crystal	space group	case	experimental value	method	remark	result
antifluorite K2PtCl6	Fm-3m	-	volume = 24.95 Å³/atom (8 K, diffraction)	AM05	-	volume 27 Å³/atom
ZrTa₂B₃	P3̄m1	-	-	PBEsol	-	volume 13 Å³/atom
Co₉S₈	Fm3̄m	under biaxial strain of +0.75% in the (110) plane	-	LDA	-	density of states within about 0.4 eV of the Fermi level 0.424 states/eV per atom
Mo₂SSe₃	P3m1	under biaxial strain of -1.5% in the (0001) plane	-	GFN1-xTB (tight binding)	doubtful: it relaxed to a cell whose proportions differ from the given one's by over 8%	volume 19 Å³/atom
TlBiTe₂	R3̄m	-	-	WC	-	calculated smallest direct gap 0.363 eV
Ru₂Ni	C2/m	under biaxial strain of -0.5% in the (001) plane	-	PBEsol	-	volume 12 Å³/atom
SnPbSi₆	P4̄2m	-	-	PBE	-	density 4.214 g/cm³; mean distance to the nearest neighbour 2.465 Å; lattice constant a 5.768 Å; lattice constant c 5.856 Å; mean distance from the Pb site to its 4 nearest neighbours 2.635 Å
Sn₄S₅Te₂Se	-	2D form	-	PBEsol	-	calculated band gap 0.0 eV
WZrSSe₃	P3m1	-	-	GFN1-xTB (tight binding)	doubtful: it relaxed to a cell whose proportions differ from the given one's by over 8%; without LO-TO splitting	highest zone-center phonon 336 cm-1
rhombohedral KNbO₃	R3m	+1% [112̄0] uniaxial strain	unstrained KNbO3 (P4mm): volume = 12.98 Å³/atom (diffraction)	CHGNet 0.3.0 (machine-learned potential)	-	volume 14 Å³/atom
wurtzite ZnTe	P63mc	-	ZnTe (zincblende, F-43m): hole mass = 0.6 m_e	PW91	-	hole mass (harmonic mean over directions) 0.210 m_e
MnFe₂Pt	P3m1	-	-	SCAN	-	magnetic moment 2.4 μB/atom
Al2PAs	R3m	-	-	r2SCAN	-	formation energy -0.7 eV/atom
InB₄AlSb₆	Cm	-	-	PBE	-	mean distance from the B site to its 4 nearest neighbours 2.378 Å
K2NiF4-type Ca₂SiO₄	-	under biaxial strain of +1% in the (110) plane	-	PBEsol	doubtful	hole mass (harmonic mean over directions) 1.068 m_e
TiMo3CN3	P3m1	-	-	LAK	doubtful: it includes the strain energy of another functional's geometry	formation energy -0.7 eV/atom
2H-SiC	-	-2% [11̄00] uniaxial strain	unstrained SiC (2H, P63mc): band gap = 3.3 eV (indirect)	GFN1-xTB (tight binding)	-	calculated band gap 2.5 eV
SrPbTi₂O₆	P4/mmm	under biaxial strain of -0.75% in the (001) plane	-	r2SCAN	-	lattice constant a 3.896 Å; lattice constant c 7.900 Å; density 6.737 g/cm³; mean distance to the nearest neighbour 2.114 Å; shortest distance from Sr to its first shell of neighbours 2.747 Å; longest distance from Sr to its first shell of neighbours 2.755 Å
TiNbN₂	Imma	-	-	PBE	-	volume 10 Å³/atom
GeTi₃O₈	P312	-4.5% [0001] uniaxial strain	-	GFN1-xTB (tight binding)	-	lowest optical phonon at the zone centre (negative if imaginary) -79.78 cm⁻¹
LaTaO₄	Cmc2₁	under biaxial strain of +1.2% in the (001) plane	unstrained LaTaO4 (Cmc21): volume = 13.72 Å³/atom (diffraction)	PBEsol	-	volume 14 Å³/atom
NaIO₂Cl₂	Cmcm	-	-	SevenNet-0 (machine-learned potential)	-	formation energy -0.8 eV/atom
LiBr	-	2D form	-	PBEsol	-	ionization potential 7.3 eV
WReS₂Se₂	P6̄m2	-	-	rev-vdW-DF2	-	formation energy -0.5 eV/atom